compound  space group  case  theory  remark  result  experimental value
MgZrGa6  P4/mmm  -  HSE06  -  near-Fermi-level density of states (DOS, window half-width ≈ 0.4 eV) 0.308 states/eV per atom  -
CrB-type ScGa(100)  -  15.8 Å thick film  PBEsol  -  near-Fermi-level density of states (DOS, window half-width ≈ 0.2 eV) 0.945 states/eV per atom  -
orthorhombic ScAu₃(100)  Pmmn, No. 59  4.8 Å thick film  HSE03  -  theoretical band gap 0.00 eV  -
orthorhombic MgZnS₂(001)  Pnma, No. 62  20.6 Å thick film  SG4  doubtful: it includes the strain energy of another functional's geometry  surface energy 0.50 J m-2  -
WMoC  Pca21  (100) surface, 12.1 Å film  PBEsol  -  surface energy 3.45 J m-2  -
A15 Nb3Si  Pm-3n  V substituting for Nb, 1 in 24  r2SCAN-L  doubtful: it includes the strain energy of another functional's geometry  ΔE_sub 0.12 eV  -
cubic NbRhCoGa(110)  F4̄3m, No. 216  4.3 Å thick film  PBEsol+DMFT  -  highest long-lived on-site d-electron moment in the paramagnetic (PM) phase 0.209 Bohr magnetons; instantaneous d-shell moment (maximum over sites) 1.734 Bohr magnetons; QP mass enhancement 1.234  -
hexagonal Ti₂Cu₃Al(101̄0)  P6₃/mmc, No. 194  12.8 Å thick film  HSE06  -  total magnetic moment per atom 0.55 Bohr magnetons per atom  -
zincblende aluminium phosphide  -  iridium on the aluminum site, substitution level 1/27  PBEsol  doubtful  theoretical largest Eg near the Fermi energy 0.411 eV  undoped AlP (F-43m): band gap 2.49 eV (300 K, indirect)
MgPb3S4  C2/m  -  SOGGA11-X  -  theoretical band gap 2.68 eV  -
wurtzite indium(III) arsenide  P6₃mc, No. 186  -  HSE06  -  theoretical band gap 0.40 eV  InAs (wurtzite, P63mc): band gap 0.48 eV (nanostructure, 10 K, polarized photocurrent spectroscopy)
triclinic V₂AgO₆(110)  P1̄, No. 2  9.9 Å thick film  r2SCAN  -  total magnetic moment per atom 0.11 Bohr magnetons per atom  -